First-principles data

## zinc oxide ZnO (#156), (0001)-plane biaxial strain: -1.2%
DFT-PBEsol results
theoretical smallest direct gap: 0.629 eV
expt.: unstrained ZnO (P63mc): band gap 3.16 eV (powder, diffuse reflectance)